Within r²SCAN+U, CrSbO₃ (Pnma) is found to have a magnetic moment per atom of 0.00 μB per atom.
Within DFT-r2SCAN, CoZn2In (P21) is found to have an average volume per atom of 16.3 Å³ per atom.
LiZnP (F-43m) was studied in DD-RSH-CAM with spin-orbit coupling, where its computed DD-RSH-CAM direct–fundamental gap difference E_g,dir − E_g equals 0.79 eV.
Within DFT-r2SCAN, Fe₄Rh₃Ir₉ (Pm-3m) is found to have a bulk elastic modulus of 289 GPa.
Within r²SCAN+U, LiCaCu₃Os₃O₁₂ (R-3) is found to have a formation enthalpy of -1.39 eV/atom.
the CrMo₂F₉ (110) surface (Cmcm) was studied in r²SCAN+U, where its specific surface energy equals 0.65 J/m2.
CoZrRuO6 (P21/c) was studied in r²SCAN+U, where its theoretical density equals 6.25 g/cc and its formation energy ΔE_cp relative to the most competing phases equals 62 meV per atom.
K₂MnO₄ (Pnma) was studied in r²SCAN+U, where its average volume per atom equals 16.3 Å³ per atom. As measured, K2MnO4 (Pnma) has a volume of 16.65 Å³/atom (diffraction).
CdAl₃Sb₅ (P2₁) was studied in r²SCAN+rVV10, where its magnetic moment per atom equals 0.00 μB per atom.
Within r²SCAN+rVV10, GeC (R-3m) is found to have an average volume per atom of 12.2 Å³ per atom.
Within DFT-r2SCAN, VCoRhSn (F-43m) is found to have a formation enthalpy of -0.26 eV/atom.
the WB₄ (20-21) surface (P6₃/mmc) was studied in DFT-r2SCAN, where its specific surface energy equals 3.04 J/m2.
Au₆AlP₃ (P-1) was studied in r²SCAN+rVV10, where its formation enthalpy equals -0.13 eV/atom.
Within r²SCAN+rVV10, In2SiTe5 (P-1) is found to have a computed lowest direct bandgap of 0.90 eV.
K₃MgHf₂Ti₂Te₁₀ (P-1) was studied in DFT-r2SCAN (remark: the magnetic order is undecided), where its maximum local moment m_max equals 0.52 μB and its saturation magnetization equals 0.02 T.
NiZr₂O₅ (Cmmm) was studied in r²SCAN+U, where its average volume per atom equals 13.1 Å³ per atom.